Within DFT (r2SCAN), a neutral missing N atom (v_N) (site 2 of 3) in InN₅Sc₄ (R3̄m) (30-atom supercell, elemental reference states) is found to have an E_f of 2.36 eV.

A (112̄0) thin film of CdHgTe₂ (approximately 7 Å thick, {110} in cubic notation) was studied in DFT-PBEsol, where its CBM depth below vacuum equals 4.15 eV.

Cl substituting for S in pyrite-type CdS2 (Pa-3) (12.5% Cl) was studied in DFT-PBEsol (remark: doubtful: the moment doesn't fit the electron count, so bands are partly filled on this k-mesh), where its total spin moment per cell equals 0.656 Bohr magnetons and its highest spin moment of any atom equals 0.263 Bohr magnetons.

Within DFT-PBEsol, vanadium replacing Ti (site 2 of 2) in BaO₉Sr₂Ti₃ (P3̄m1) (1 out of 6) is found to have a lattice parameter along the a axis of 5.524 angstrom, a lattice constant c of 6.763 angstrom, a mean distance between the dopant and its 6 nearest neighbours of 1.913 angstrom and an atomic volume change ΔΩ/Ω_0 of -0.985 %.

Within DFT-PBE, sodium bismuth tetrafluoride (R3̄m) is found to have a lattice parameter along the a axis of 4.121 angstrom and a lattice constant c of 19.30 angstrom.

Within DFT-PBEsol, Al2PAs (R3m) (under -1% of biaxial strain in the (0001) plane ({111} on the underlying cubic axes)) is found to have a lattice parameter along the a axis of 3.902 angstrom and a lattice constant c of 19.42 angstrom.

Al₂GaInO₆ (Cm) was studied in HSE06@PBE, where its calculated band gap equals 4.23 eV.

Within revTPSS, a neutral missing B atom (v_B) (site 2 of 3) in hP12-tungsten diboride (P6₃/mmc) (48-site supercell) is found to have a D(E) averaged from about 0.4 eV below to about 0.4 eV above E_F of 0.278 states/eV per atom.

Within DFT (r2SCAN), neutral Ti on the vanadium site (Ti_V) in O₃TiV (R3c) (40-site supercell) (remark: not the ground state) is found to have a total spin moment per cell of 23 Bohr magnetons and a highest spin moment of any atom of 2.291 Bohr magnetons.

alpha-wolfram was studied in DFT-PBEsol, where its volume per atom equals 15.7 Å³ per atom. Measurements on it find a volume of 15.85 Å³/atom (298 K, diffraction).

NiAgCu2 (P4mm) was studied in DFT (r2SCAN), where its lattice parameter along the a axis equals 2.745 angstrom, its lattice constant c equals 6.714 angstrom, its mass density equals 9.640 g/cm^3, its average distance from each atom to its closest neighbor equals 2.499 angstrom and its shortest interatomic distance equals 2.425 angstrom.

Within WC, the (110) surface of zinc-blende GaAs (F-43m) (12.1 Å film) is found to have a CBM depth below vacuum of 4.06 eV. Experiment gives the (110) surface of GaAs (F-43m) an electron affinity of 4.07 eV (single crystal, (110) face, photoelectric threshold minus gap).

Within DFT (LDA), PtRh (P4/mmm) is found to have a D(E) averaged from about 0.2 eV below to about 0.2 eV above E_F of 1.828 states/eV per atom.

A 2D slab of CdI2-type hafnium(IV) selenide (number of layers: 4) was studied in PBE+D3(BJ), where its CBM depth below vacuum equals 5.09 eV.

Within PET-OMat-S (machine-learned potential), a neutral missing Co atom (v_Co) in CoHfNiSi₂ (I4̄m2) (25-atom supercell, elemental reference states) is found to have an E_f of 1.13 eV.

The (010) surface of TiVSi4 (Amm2) (3.5 Å film) was studied in DFT (r2SCAN), where its D(E) averaged from about 0.2 eV below to about 0.2 eV above E_F equals 0.710 states/eV per atom.

As replacing Si (As_Si) (next to 4 Pd, 2 Pt and 2 Si) in PdPtSi₂ (Pmc2₁) (6.25% As-doped, at a (010) biaxial strain of +2.4% (ordered structure's axes)) was studied in DFT-PBE, where its D(E) averaged from about 0.4 eV below to about 0.4 eV above E_F equals 0.298 states/eV per atom.

the AlInN₂(100) surface (Pmn2₁) (6.6 Å thick layer) was studied in PET-MAD-S 1.6 (machine-learned potential), where its specific surface energy equals 1.66 J m⁻².

Within hybrid DFT (HSE06), a 2D slab of BrI₅MgSn (remark: doubtful: it includes the strain energy of another functional's geometry) is found to have an enthalpy of mixing from the two-dimensional end members MgSnBr₆ and MgSnI₆ of the same structure type of 2.446 meV atom⁻¹.

Within DFT-PBEsol, Ga₄PSb₃ (P4̄3m) is found to have a D(E) averaged from about 0.4 eV below to about 0.4 eV above E_F of 0.061 states/eV per atom and a highest Γ-point phonon frequency of the simulation cell of 306.6 cm^-1.

Within DFT-PBEsol, the MoN₂Zr(112̄0) surface (P6̄m2) (5.9 Å thick layer) is found to have a specific surface energy of 2.38 J m⁻².

Au substituting for Pt in Rb2PtCl4 (P4/mmm) (1 in 4) was studied in HSEsol, where its calculated ε(lowest unoccupied) − ε(highest occupied) equals 1.641 eV, its total spin moment per cell equals 1 Bohr magnetons and its highest spin moment of any atom equals 0.432 Bohr magnetons.

Within DFT-PBE, the (001) surface of NaTmO2 (I41/amd) (10.3 Å film) is found to have a valence band maximum below the vacuum level of 3.88 eV.

Within DFT-PBE, Sb substituting for S (next to 3 Sn) in MoSn3S8 (R-3m) (1 in 16) is found to have a ΔE_sub of -0.36 eV.

Within PBE0, AsMg₃P (Pmm2) is found to have a calculated band gap of 2.58 eV.

Vanadium replacing Nb (site 5 of 7) in N₈Nb₇Ta (Pmm2) (V doping level: 14.3%) was studied in DFT-PBEsol, where its D(E) averaged from about 0.4 eV below to about 0.4 eV above E_F equals 0.239 states/eV per atom.

Pb substituting for Bi in Bi2Ti4O11 (C2/m) (1 in 4) was studied in DFT-PBE, where its lattice parameter along the a axis equals 14.89 angstrom, its cell parameter along the b axis equals 3.796 angstrom, its lattice constant c equals 10.32 angstrom, its mean distance between the dopant and its 5 nearest neighbours equals 2.464 angstrom and its atomic volume change ΔΩ/Ω_0 equals 0.494 %.

the GeMoSi₃W(010) surface (Amm2) (6.8 Å thick layer) was studied in AM05, where its D(E) averaged from about 0.2 eV below to about 0.2 eV above E_F equals 0.697 states/eV per atom.

Within DFT-PBEsol, Pb replacing Bi (Pb_Bi) (site 1 of 2) in a sheet of Bi₂InSbTe₆ (1 out of 4) (remark: doubtful) is found to have an E_vac − E_F of 4.99 eV.

IrO₄Ti (Cmmm) was studied in SevenNet-l3i5 (machine-learned potential), where its volume per atom equals 10.9 Å³ per atom.

Within HSE06@PBE, a 2D slab of Bi₂BrClO₂ (P2₁/m) (1L) is found to have a calculated band gap of 3.54 eV.

the H₄LiN₂Na(010) surface (Fdd2) (8.4 Å thick layer) was studied in DFT-PBEsol, where its vertical distance between the film's topmost and bottommost nuclei equals 8.613 angstrom and its shortest interatomic distance equals 1.031 angstrom.